DFT results

When RuCrMo2N4 (space group P-3m1) (P-3m1 ordering, 9% unlike pairs) is calculated with HSE12s (remark: doubtful: it includes the strain energy of another functional's geometry), the total energy minus that of the P-3m1 configuration in which 18% of pairs are unlike is 202.2 meV atom⁻¹.
When WTiTa2O8 (space group Cm) is calculated with r2SCAN meta-GGA, the formation enthalpy is -2.76 eV per atom.
We ran rev-vdW-DF2 on H2NiO2 (space group C2/m) and found that its max. atomic spin moment m_s is 1.557 μB. In the lab, H2NiO2 (beta, brucite type, P-3m1) shows an ordered moment of 2 μB (powder, for Ni, neutron diffraction).
We ran DFT (PBEsol) on rock-salt cadmium(II) sulfide (space group Fm-3m) ((110)-plane biaxial strain: -4.5%) and found that its energy difference ΔE with respect to the unstrained lattice is 37.33 meV atom⁻¹ and its average in-plane normal stress (+ tensile, − compressive) is -6.891 GPa.
When C6H8N2O2 (space group P21/c) is calculated with HSE06+D3, the minimum distance from O to its nearest neighbors is 1.286 Å and the longest O bond length in the first coordination shell is 1.286 Å.
When YSc4Ru5 (space group P4/mmm) is calculated with vdW-DF2 (remark: doubtful: it includes the strain energy of another functional's geometry), the formation enthalpy is -0.57 eV per atom.
When ZnLiRu2Sc8 (space group I4/mmm) is calculated with DFT (PBEsol), the mass density is 4.449 g/cc, the average nearest-neighbor distance ⟨d_NN⟩ is 2.791 Å, the lattice constant a is 4.563 Å, the unit-cell edge length c is 22.74 Å and the mean distance d_avg of the 8 nearest atoms from the Li site is 2.851 Å.
We ran LAK on ZrPb2O4 (space group I4/mmm) and found that its m_e* is 0.43 m₀.
We ran r2SCAN meta-GGA on ordered FeTe0.5Se0.5S (space group Pm) (12 GPa) and found that its DOS within ~0.2 eV of E_F is 0.075 states/eV per atom.
We ran DFT (PBEsol) on SrSn3Ti4O12 (space group Amm2) (-0.5% uniaxial strain along [010]) (remark: doubtful) and found that its hole effective mass (harmonic mean over directions) is 0.751 m₀.
We ran DFT-LDA on CuAuBa2As2 (space group P-6m2) (2 GPa) and found that its calculated band-gap energy is 0.00 eV.
When RbCuMnTe2 (space group I-4m2) is calculated with TPSS, the total magnetic moment per atom is 1.00 μ_B/atom.